{"compound": "Sr", "space_group": "Im-3m", "method": "GGA-PBEsol", "Voigt-Reuss-Hill Poisson ratio ν_VRH": 0.262, "experiment": "Sr (Fm-3m): Poisson's ratio = 0.284"}
{"compound": "trigonal In3Ni2", "space_group": "P-3m1, trigonal", "method": "GGA-PBE", "E_f [eV/atom]": -0.17, "experiment": "formation enthalpy = -104 kJ/mol, or -0.215 eV per atom (at 298 K)"}
{"compound": "orthorhombic AlB2P3", "space_group": "Cmcm, orthorhombic", "method": "rev-vdW-DF2", "crystal density [g/cm³]": 2.224, "average nearest-neighbor distance [Å]": 1.931, "unit-cell parameter a [Å]": 3.381, "unit-cell parameter b [Å]": 18.39, "c-axis lattice parameter [Å]": 6.796, "mean first-shell distance ⟨R⟩ for the P site [Å]": 1.893}
{"compound": "cubic tungsten trioxide", "method": "GGA-PBEsol", "calculated minimum vertical band gap [eV]": 1.657, "experiment": "WO3 (P21/c): smallest direct gap = 3.5 eV (direct optical gap, photoelectrochemical)"}
{"compound": "ScAl5N6", "space_group": "R3", "system": "+3% biaxial strain in the (11-20) plane", "method": "PET-OMAD-S (machine-learned potential)", "mean atomic volume [Å³ per atom]": 11.4}
{"compound": "In2Si2O7", "space_group": "Fd-3m", "system": "at 6 GPa", "method": "GGA-PBE", "hole effective mass (harmonic mean over directions) [m0]": 1.569}
{"compound": "cubic silver oxide", "method": "HSEsol", "calculated minimum vertical band gap [eV]": 1.173, "experiment": "band gap = 1.2 eV (300 K)"}
{"compound": "orthorhombic ordered W0.5Mo0.5O3", "space_group": "Amm2, orthorhombic", "system": "-1.5% [010] uniaxial strain", "method": "PET-OMat-S (machine-learned potential)", "strain-induced change in total energy [meV atom⁻¹]": 1.620, "stress along the uniaxial loading direction (positive for tension) [GPa]": -2.424}